First-principles data

orthorhombic LaGaO3, -0.75% (001) biaxial strain; optB86b-vdW; computed minimum direct band gap 3.801 eV [experiment: unstrained LaGaO3 (Pnma): band gap = 4.4 eV]
KLaTi2O6 (No. 44); HSE06 hybrid DFT; computed minimum direct band gap 3.524 eV
WMoTe4 (No. 160); DFT-LDA; computed minimum direct band gap 1.070 eV
Ga2GeTe (No. 122), +2% (001) biaxial strain; r2SCAN meta-GGA; computed minimum direct band gap 0.495 eV
LuAt3 (Cmcm); DD-r2SCANH; computed minimum direct band gap 3.196 eV
ZnGa2GeN4 (No. 121); DFT-LDA; computed minimum direct band gap 1.733 eV [experiment: ZnGa2GeN4 (alloy, P63mc): band gap = 3.02 eV]
BAl2N3 (No. 36); HSE06 hybrid DFT; computed minimum direct band gap 6.205 eV
MoN2 (P-6m2), -3% biaxial strain in the (0001) plane; HSE06 hybrid DFT; computed minimum direct band gap 1.805 eV
SnS (No. 186); r2SCAN+rVV10+SOC; computed minimum direct band gap 0.596 eV [experiment: SnS (alpha-SnS, orthorhombic Pnma): smallest direct gap = 1.3 eV (single crystal, 300 K, spectroscopic ellipsometry)]
Hf3Pt2SSe9 (No. 156), same cell size and shape as Hf3Zr2SSe9; HSE06 hybrid DFT; computed minimum direct band gap 1.732 eV
Cd2AlNO2 (No. 36); r2SCAN+D3(BJ); computed minimum direct band gap 1.237 eV
Rb2Zn2AsSb (No. 187); HSE06 hybrid DFT; computed minimum direct band gap 0.305 eV
zircon-type CaCrO4; LAK; computed minimum direct band gap 2.470 eV
InGa4As2P3 (R3m), on the lattice of InAl4As2P3; r2SCAN meta-GGA; computed minimum direct band gap 1.110 eV
scheelite-type ZrSiO4, external pressure of 15 GPa; DFT-LDA; computed minimum direct band gap 4.395 eV
BaH2CdO2Cl2 (No. 156); GW (G0W0 from HSE06); computed minimum direct band gap 5.676 eV